Computed values

the Fe₂Ge (011) surface (space group Pbcm) was studied in r2SCAN+rVV10, where its surface energy equals 1.5 J/m2.
Within r2SCAN+rVV10, the (001) surface of Cu3AlTe4 (space group I-42m) is found to have a work function of 5.4 eV.
Within r2SCAN+DMFT at 600 K with a fixed double counting, La₉Co₂Bi₉ (space group I4/mmm) (double counting: fixed, bands: r2scan, kelvin: 600) is found to have a magnetic ions' share of the states at the poorer edge of the gap by DMFT, taken as 0 if there is no gap or a wide band sets it of 0.00 %.
Within r²SCAN, V₂PdAu₂ (space group C2/m) is found to have a density of 12.68 g/cm³, an energy above competing phases of 32 meV/atom, a cohesive energy of 4.24 eV/atom and a states at Fermi level of 0.48 per eV per atom.
PtTiSF₆ (space group Pmmn) was studied in r2SCAN+U+rVV10, where its density equals 4.77 g/cm³, its energy above competing phases equals 319 meV/atom and its states at Fermi level equals 0.15 per eV per atom.
Within r²SCAN, Sc₃CoPd₄SbTe₃ (space group R3m) (remark: the magnetic order is undecided) is found to have a largest atomic moment of 1.86 μB, a magnetisation of 0.09 T, a size of the spin polarisation at Fermi level of 20 % and a lead of parallel spins over the best other order of 0.0 meV per magnetic atom.
MnSc2S4 (space group Fd-3m) was studied in r²SCAN, where its net moment equals 0.0 μB/atom.
BiRhRuO₆ (space group Cc) was studied in r²SCAN, where its volume equals 12 Å³/atom.
Within r2SCAN+rVV10, Mg3SnP2Se2 (space group P4/mmm) is found to have a calculated band gap of 0.0 eV.
Within r²SCAN, CuZn₂O₃ (space group Pm) is found to have a volume of 11 Å³/atom.
Within GGA-PBEsol, Fe2Ni (space group I4/mmm) is found to have a bulk modulus of 203 GPa. Measurements on Fe2Ni (alloy, Fm-3m) find a bulk modulus of 101.6 GPa (298 K, adiabatic).
CaLa₂IrO₆ (space group P1̄) was studied in r²SCAN, where its density equals 7.32 g/cm³, its energy above competing phases equals 15 meV/atom and its cohesive energy equals 6.21 eV/atom.
Within r2SCAN+rVV10, ScSbS₃ (space group I4/mmm) is found to have a volume of 21 Å³/atom.
Within r²SCAN, NaAuHfO₃ (space group P1̄) is found to have an energy of formation of -2.3 eV/atom.
Zr4PtGa3 (space group Amm2) was studied in r²SCAN, where its shear modulus equals 61 GPa and its Young's modulus equals 159 GPa.
Ga₂WN₄ (space group P3m1) was studied in r²SCAN, where its energy of formation equals -0.4 eV/atom.
Within r²SCAN, ScPdB (space group P6̄2m) is found to have a volume of 13 Å³/atom.
Within r²SCAN, zincblende MnSb is found to have a density of 4.92 g/cm³, an energy above competing phases of 323 meV/atom, a cohesive energy of 2.80 eV/atom and a states at Fermi level of 0.36 per eV per atom. As measured, MnSb (hexagonal, P63/mmc) has a density of 6.9 g/cm³ (298 K).
Sb₂S (space group P3̄m1) was studied in r2SCAN+D4, where its bulk modulus equals 33 GPa.
Within r2SCAN+rVV10, Sc₃Ni₅Cu₇Cd₃ (space group Amm2) is found to have a volume of 15 Å³/atom.
Within r2SCAN+rVV10, SnNbO₃ (space group P2/c) is found to have an energy of formation of -2.3 eV/atom.
Within r²SCAN, Cu₂Be₂O₅ (space group P3̄m1) is found to have a density of 4.88 g/cm³, an energy above competing phases of 200 meV/atom, a cohesive energy of 4.76 eV/atom and a states at Fermi level of 0.09 per eV per atom.
As₂Te₃ (space group Cmc2₁) was studied in r2SCAN+D4, where its shear modulus equals 6 GPa and its Young's modulus equals 15 GPa.
Fe2S3 (space group Cmc21) was studied in r2SCAN+rVV10, where its volume equals 21 Å³/atom.